Simulation summary

Calculations on CoCu (P-6m2) with PBE yield an a of 2.496 Å, a unit-cell parameter c of 4.244 Å, a D_calc of 8.880 g cm⁻³ and an average nearest-neighbor distance of 2.496 Å.
With PBE+U, we obtain for Mn6NiO12Sn (Cm) an a of 10.69 Å, a length of lattice vector b of 7.376 Å, a unit-cell parameter c of 7.548 Å and a conventional unit cell angle β of 134.2 °.
With PBE, we obtain for O6Pb2SnTi (R3m) (-1% (0001) biaxial strain) an a of 5.685 Å, a unit-cell parameter c of 14.29 Å, a D_calc of 8.431 g cm⁻³, an average nearest-neighbor distance of 2.086 Å, a shortest center-to-vertex distance in the O coordination polyhedron of 1.916 Å and a maximum distance from O to its first-shell neighbors of 2.132 Å.
Calculations on MoNi6Si6 (P6/mmm) (+2.4% (0001) biaxial strain) with PBE yield an a of 4.994 Å, a unit-cell parameter c of 7.434 Å, a D_calc of 6.377 g cm⁻³, an average nearest-neighbor distance of 2.374 Å, a shortest center-to-vertex distance in the Ni coordination polyhedron of 2.352 Å and a maximum distance from Ni to its first-shell neighbors of 2.580 Å.
Calculations on Cd4MgTe6Zn (Cm) with r²SCAN yield an a of 15.17 Å, a length of lattice vector b of 4.572 Å, a unit-cell parameter c of 12.94 Å, a D_calc of 5.339 g cm⁻³, an average nearest-neighbor distance of 2.768 Å and a conventional unit cell angle β of 115.3 °.
With LDA, we obtain for Al2AsP (Pmn2_1) an a of 3.919 Å, a length of lattice vector b of 7.841 Å, a unit-cell parameter c of 5.540 Å, a D_calc of 3.118 g cm⁻³ and an average nearest-neighbor distance of 2.377 Å.
With PBEsol, we obtain for MnP-type CrP (Pnma) (+1.5% biaxial strain in the (001) plane) an a of 5.359 Å, a length of lattice vector b of 3.062 Å, a unit-cell parameter c of 5.833 Å, a D_calc of 5.756 g cm⁻³, an average nearest-neighbor distance of 2.296 Å and a shortest center-to-vertex distance in the P coordination polyhedron of 2.296 Å. In experiments on CrP (Pnma), a = 5.36, b = 3.11, c = 6.02 Å (on the paper's own axes). In experiments on unstrained CrP (Pnma), the density is 5.49 g/cm³ (X-ray).
With PBE, we obtain for Al2LaP (P6_222) an a of 6.031 Å, a unit-cell parameter c of 8.413 Å, a D_calc of 4.208 g cm⁻³ and an average nearest-neighbor distance of 2.659 Å.
With PBE+D3(BJ), we obtain for InVP2Br2 (P-6m2) (-1% biaxial strain in the (0001) plane) an a of 3.630 Å, a unit-cell parameter c of 11.78 Å, a D_calc of 4.787 g cm⁻³, an average nearest-neighbor distance of 2.599 Å, a shortest center-to-vertex distance in the In coordination polyhedron of 2.908 Å and a maximum distance from In to its first-shell neighbors of 2.908 Å.
Calculations on MnN (P6_3mc) with PBEsol yield an a of 2.913 Å, a unit-cell parameter c of 5.171 Å, a D_calc of 6.023 g cm⁻³, an average nearest-neighbor distance of 1.832 Å, a shortest center-to-vertex distance in the Mn coordination polyhedron of 1.832 Å and a maximum distance from Mn to its first-shell neighbors of 1.843 Å.
Calculations on Hf2Se8TaZr (P2/m) (+1% [010] uniaxial strain) with r²SCAN+D3(BJ) yield an a of 6.378 Å, a length of lattice vector b of 3.715 Å, a unit-cell parameter c of 12.38 Å, a D_calc of 7.140 g cm⁻³, an average nearest-neighbor distance of 2.639 Å and a shortest center-to-vertex distance in the Ta coordination polyhedron of 2.608 Å.
Calculations on Fe3CoB2 (Fmm2) (+1.6% biaxial strain in the (010) plane) with LDA yield an a of 4.154 Å, a length of lattice vector b of 6.845 Å, a unit-cell parameter c of 7.113 Å, a D_calc of 8.148 g cm⁻³, an average nearest-neighbor distance of 2.102 Å and a shortest center-to-vertex distance in the B coordination polyhedron of 2.077 Å.
With PBE, we obtain for H6Na3O7Ta (R3) (+0.8% (0001) biaxial strain) an a of 8.820 Å, a unit-cell parameter c of 7.912 Å, a D_calc of 3.439 g cm⁻³, an average nearest-neighbor distance of 1.469 Å, a shortest center-to-vertex distance in the Na coordination polyhedron of 2.364 Å and a maximum distance from Na to its first-shell neighbors of 2.556 Å.
With PBEsol, we obtain for MoO12W3 (P4) (-0.5% (001) biaxial strain) an a of 5.214 Å, a unit-cell parameter c of 7.893 Å, a D_calc of 6.497 g cm⁻³, an average nearest-neighbor distance of 1.825 Å, a shortest center-to-vertex distance in the W coordination polyhedron of 1.752 Å and a maximum distance from W to its first-shell neighbors of 1.902 Å.
With PBE+U, we obtain for Gd2CoSi2 (C2/m) an a of 10.70 Å, a length of lattice vector b of 4.148 Å, a unit-cell parameter c of 10.09 Å and a conventional unit cell angle β of 119.5 °. Experimentally, Gd2CoSi2 (C2/m) has a = 10.561, b = 4.162, c = 10.077 Å (on the paper's own axes).
Calculations on 4H-Ge (pressure: 1.5 GPa) with PBE yield an a of 4.042 Å, a unit-cell parameter c of 13.24 Å, a D_calc of 5.150 g cm⁻³, an average nearest-neighbor distance of 2.473 Å, a shortest center-to-vertex distance in the Ge coordination polyhedron of 2.470 Å and a maximum distance from Ge to its first-shell neighbors of 2.493 Å. In the lab, Ge (4-layer polytype, P63/mmc) at ambient pressure shows a = 3.99, c = 13.107 Å (powder X-ray diffraction refinement). In the lab, Ge (diamond cubic, Fd-3m) at ambient pressure shows a density of 5.36 g/cm³.
Calculations on beta-MnO2 (P42/mnm) with PBEsol yield an a of 4.376 Å, a unit-cell parameter c of 2.831 Å, a D_calc of 5.325 g cm⁻³ and an average nearest-neighbor distance of 1.867 Å. Experimentally, MnO2 (P42/mnm) has a = 4.4, c = 2.874 Å (pyrolusite) and a density of 5 g/cm³ (pyrolusite, specific gravity).
Calculations on GeO6SnZn2 (C2/m) (+1% [001] uniaxial strain) with r²SCAN yield an a of 11.54 Å, a length of lattice vector b of 3.098 Å, a unit-cell parameter c of 6.653 Å, a D_calc of 6.038 g cm⁻³, an average nearest-neighbor distance of 1.914 Å and a shortest center-to-vertex distance in the Ge coordination polyhedron of 1.842 Å.
Calculations on BaCrSb2 (I4/mmm) (pressure: 6 GPa) with PBEsol yield an a of 4.180 Å, a unit-cell parameter c of 23.68 Å, a D_calc of 6.949 g cm⁻³, an average nearest-neighbor distance of 2.897 Å, a shortest center-to-vertex distance in the Ba coordination polyhedron of 3.349 Å and a maximum distance from Ba to its first-shell neighbors of 4.180 Å.
With r²SCAN, we obtain for HfO8Ti3 (Pmmm) (+0.8% [010] uniaxial strain) an a of 3.024 Å, a length of lattice vector b of 6.626 Å, a unit-cell parameter c of 6.600 Å, a D_calc of 5.651 g cm⁻³, an average nearest-neighbor distance of 1.974 Å and a shortest center-to-vertex distance in the Ti coordination polyhedron of 1.952 Å.
With PBE, we obtain for MnSi2Sr (I4/mmm) (pressure: 8 GPa) an a of 3.664 Å, a unit-cell parameter c of 22.66 Å, a D_calc of 4.339 g cm⁻³, an average nearest-neighbor distance of 2.571 Å, a shortest center-to-vertex distance in the Sr coordination polyhedron of 3.069 Å and a maximum distance from Sr to its first-shell neighbors of 3.664 Å.
Calculations on V4CN3 (Pm-3m) with r²SCAN yield an a of 4.115 Å, a D_calc of 6.142 g cm⁻³, an average nearest-neighbor distance of 2.058 Å, a shortest center-to-vertex distance in the V coordination polyhedron of 2.058 Å and a maximum distance from V to its first-shell neighbors of 2.058 Å.
Calculations on CGe2Si3 (Imm2) with PBEsol yield an a of 3.599 Å, a length of lattice vector b of 10.94 Å, a unit-cell parameter c of 5.166 Å, a D_calc of 3.944 g cm⁻³, an average nearest-neighbor distance of 2.078 Å and a shortest center-to-vertex distance in the C coordination polyhedron of 1.904 Å.
With PBE, we obtain for In2PSb (R3m) an a of 4.449 Å, a unit-cell parameter c of 21.91 Å, a D_calc of 5.070 g cm⁻³, an average nearest-neighbor distance of 2.659 Å, a shortest center-to-vertex distance in the Sb coordination polyhedron of 2.795 Å and a maximum distance from Sb to its first-shell neighbors of 2.866 Å.